Computed values

| Compound | Symmetry | Functional | Cell volume per atom [A^3/atom] | measured |
|---|---|---|---|---|
| FeSbO4 | P2/c | r²SCANh | 12.2 | - |
| Ba₂Sc₁₂Pd₁₀CuSb₁₂S₂ | P4̄m2 | r2SCAN meta-GGA | 22.6 | - |
| NiP | Cmc2₁ | r2SCAN meta-GGA | 12.2 | NiP (Pbca): volume = 12.72 Å³/atom (diffraction) |
| Si2OSe3 | P-4n2 | r2SCAN meta-GGA | 25.1 | - |
| CuNi₃Te₈ | P3̄m1 | DFT-LDA | 21.5 | - |
| La2O | P4/mmm | r²SCAN+rVV10 | 22.7 | - |
| CuAsF₆ | C2/m | r2SCAN meta-GGA | 13.8 | - |
| BPO4NH3 | P1 | r²SCAN+D4 | 9.2 | - |
| Sc₃B₄Br | R3̄m | r2SCAN meta-GGA | 12.6 | - |
| Ti₂Be₂C₃ | R3̄m | r2SCAN meta-GGA | 8.7 | - |
| MgIn₂(P₂S₆)₂ | P2 | r²SCAN+rVV10 | 22.1 | - |
| CsRu₄Si₂As₂ | P4/mmm | r2SCAN meta-GGA | 19.0 | - |
| LiBaPt | P4/nmm | r²SCAN+rVV10 | 24.1 | - |
| Na₂Zr₂In₂N | P3̄m1 | r²SCAN+rVV10 | 21.8 | - |
| CsLa₅Ni₁₂Ge₁₂ | P4/mmm | r2SCAN meta-GGA | 18.4 | - |
| L12 ScPt₃ | Pm3̄m | revTPSS | 15.5 | volume = 15.50 Å³/atom (diffraction) |
| Bi₁₂In₁₉IrO₄₈ | R3̄ | HSEsol | 14.2 | - |
| Be₁₅Al₂Si₁₅P₃₂ | P4̄ | LAK | 17.2 | - |
| SrTa₂O₄ | Pmmn | r2SCAN meta-GGA | 13.3 | - |
| Ta₂Ga₃As | Amm2 | r2SCAN meta-GGA | 16.2 | - |
| La₄Sb₃N | I4̄2d | r²SCAN+rVV10 | 31.2 | - |
| Li2Sn3O7 | C2 | r²SCAN+rVV10 | 11.4 | - |
| PrRu2Si2 | I4/mmm | r2SCAN meta-GGA | 17.5 | - |
| RbGdO₂ | R3̄m | r2SCAN meta-GGA | 17.7 | volume = 17.79 Å³/atom (diffraction) |